- rhombohedral Hg2Cd2SeTe3 [R3m, no. 160]: PBEsol0+SOC volume per atom 32.2 Å3/atom
- Zr2PdAl3 [R-3m]: r2SCAN+SOC volume per atom 17.3 Å3/atom
- tetragonal Pd2SrSiAs [I4mm, no. 107]: MS1 volume per atom 18.9 Å3/atom
- rock-salt BaTe [Fm-3m]: hybrid DFT (HSE06) volume per atom 43.6 Å3/atom; vs expt.: volume = 42.62 Å³/atom (diffraction)
- MgK2ZnH5F [I4mm]: PET-MAD-S 1.6 (machine-learned potential) volume per atom 12.2 Å3/atom
- SrCa3Ag6In2 [Pm]: PET-OMat-S (machine-learned potential) volume per atom 25.4 Å3/atom
- rhombohedral MgP3 (magnesium phosphide) [R-3m, no. 166]: optPBE-vdW volume per atom 20.0 Å3/atom
- rhombohedral ZrSe2 (zirconium selenide) [R-3m, no. 166]: r2SCAN+D3(BJ)-ATM volume per atom 26.5 Å3/atom